r²SCAN+D4 run on HgHCl (P4/nmm, No. 129) finished: net magnetic moment = 0.0 μB per atom
r²SCAN run on FeHfN2 (R-3m, No. 166) finished: formation energy = -1.1 eV per atom
r²SCAN run on K2Hg2MnS4 (C2/c, No. 15) finished: calculated least direct gap = 1.84 eV
PBE0 run on RbKMg2F6 (P4/mmm, No. 123) finished: volume = 13 Å³ per atom
r²SCAN+rVV10 run on Ba2SiTe4 (P2_1/m, No. 11) finished: formation energy = -1.3 eV per atom
r²SCAN run on La3Ru8B6 (Fmmm, No. 69) finished: calculated band gap = 0.0 eV [experimental value: band gap = 0 eV (a metal, no gap)]
r²SCAN run on Li2SiTeO6 (C2, No. 5) finished: net magnetic moment = 0.0 μB per atom
r²SCAN run on Ca(HSO4)2·H2O (C2/c, No. 15) finished: electronic permittivity by r2SCAN = 2.24